{"formula": "LiCrS2", "sg": "P-3m1", "xc": "PBE", "total magnetic moment per atom [μB/atom]": 0.00}
{"formula": "Mg5Be2B12", "sg": "P6/mmm", "xc": "PBE", "total magnetic moment per atom [μB/atom]": 0.00}
{"formula": "Hf2LuCsO6", "sg": "P-1, no. 2", "xc": "r²SCAN+rVV10", "volume [Å³ per atom]": 17.2}
{"formula": "Al7Pt4Y3", "sg": "Immm, no. 71", "xc": "PBE", "E_form [eV atom⁻¹]": -0.99}
{"formula": "lithium hydrogen sulfate (LiHSO4)", "sg": "P2_1, no. 4", "xc": "PBE", "E_form [eV atom⁻¹]": -1.52, "observed": "LiHSO4 (P21/c): formation enthalpy = -1143 kJ/mol, or -1.692 eV/atom"}
{"formula": "Ti5Se4S2Cl8", "sg": "P3, no. 143", "xc": "r²SCAN+rVV10", "volume [Å³ per atom]": 26.1}
{"formula": "manganese pyroantimonate (Mn2Sb2O7)", "sg": "Fd-3m, no. 227", "xc": "r²SCAN+U", "total magnetic moment per atom [μB/atom]": 0.00}
{"formula": "TiHfN2Br2", "sg": "Pmmn, no. 59", "xc": "r²SCAN+D3", "total magnetic moment per atom [μB/atom]": 0.00}
{"formula": "NaSn4(PO4)3", "sg": "R3c", "xc": "r2SCAN", "E_form [eV atom⁻¹]": -2.07}
{"formula": "NaRb2AsBr6", "sg": "Fm-3m, no. 225", "xc": "HSE06", "computed Eg^dir [eV]": 3.45}
{"formula": "CsTa3S6", "sg": "P-62m", "xc": "r²SCAN+rVV10", "total magnetic moment per atom [μB/atom]": 0.04}
{"formula": "Th2KSe6", "sg": "Immm, no. 71", "xc": "HSE06", "computed band-gap energy [eV]": 0.00}
{"formula": "Nb3PS3", "sg": "P6_3/m, no. 176", "xc": "r2SCAN", "density [g/cm3]": 4.90, "decomposition energy ΔEd (compound minus competing phases) [meV atom⁻¹]": 51, "cohesive energy (E_coh) [eV atom⁻¹]": 5.73, "N(EF) [per eV per atom]": 0.51}
{"formula": "Na3ZnO5P", "sg": "Pna2_1, no. 33", "xc": "r2SCAN", "computed band-gap energy [eV]": 3.37}
{"formula": "CuAcBaTlO5", "sg": "P2_1, no. 4", "xc": "r2SCAN", "computed band-gap energy [eV]": 0.60}
{"formula": "perovskite sodium manganese trifluoride", "xc": "r2SCAN", "volume [Å³ per atom]": 12.6, "observed": "volume = 12.76 Å³/atom (diffraction)"}